Simulation summary

Ge3 N4 (I-43d) (biaxial ε∥ = +1.5%, (111) plane) was studied in GGA-PBEsol, where its lattice parameter along the a axis equals 6.861 Å, its D_calc equals 5.635 g/cc, its avg. NN distance rNN equals 1.855 Å, its shortest N–neighbor distance in the first coordination shell equals 1.853 Å, its longest N–neighbour distance in the first coordination sphere equals 1.866 Å and its strain component in the direction normal to (111) equals -0.665 %. In experiments on unstrained Ge3 N4 (phase not stated), the density is 5.25 g/cm³ (300 K).

Cu1 Zn1 (R-3m) was studied in r2SCAN+rVV10, where its N(E) within ~0.2 eV of EF equals 0.259 states/eV per atom and its average vF equals 12.10 10⁵ m/s.

ordered Sn0.125Ge0.75Si0.125 (P3m1) was studied in PET-OMat-S (machine-learned potential), where its volume equals 25.0 Å³/atom.

Within GGA-PBE, Rb (Fm-3m) is found to have a N(E) within ~0.2 eV of EF of 0.757 states/eV per atom and an average vF of 7.900 10⁵ m/s.

Within r²SCAN, ThGa (Pnma) (-0.75% uniaxial strain along [001]) is found to have a lattice parameter along the a axis of 16.47 Å, a b-axis lattice constant of 4.133 Å, a unit-cell parameter c of 6.026 Å, a D_calc of 9.772 g/cc, an avg. NN distance rNN of 2.875 Å and a shortest Th–neighbor distance in the first coordination shell of 3.122 Å. In the lab, ThGa (Pnma) shows a = 16.346, b = 4.136, c = 6.053 Å (diffraction, on the paper's own axes).

Ni1 Ru3 (P-6m2) (biaxial ε∥ = +2%, (0001) plane) was studied in WC, where its volume equals 13.2 Å³/atom.

Hf1 Si3 Zr1 (Cc) was studied in PET-OMat-S (machine-learned potential), where its E_f equals -0.57 eV/atom.

SrMnO3 (I4/mcm) was studied in GGA-PBEsol, where its net spin moment equals 0.00 μ_B/atom.

Within PET-OMat-S (machine-learned potential), ordered PdGe0.5Si0.5 (Pmn2_1) is found to have a volume of 15.8 Å³/atom.

Within SevenNet-l3i5 (machine-learned potential), Ge1 Mg1 O3 (R32) is found to have a volume of 10.0 Å³/atom. In experiments on Ge1 Mg1 O3 (C2/c), the volume is 10.88 Å³/atom (293 K, diffraction).

Within GGA-PBEsol, Ga2AlAs3 (Imm2) (+3% biaxial strain in the (001) plane) is found to have a longest Al–neighbour distance in the first coordination sphere of 2.486 Å and a strain component in the direction normal to (001) of -2.985 %.

Within LDA, ordered In0.5Sc0.5N (P3m1) is found to have an ε(0) of 12.7.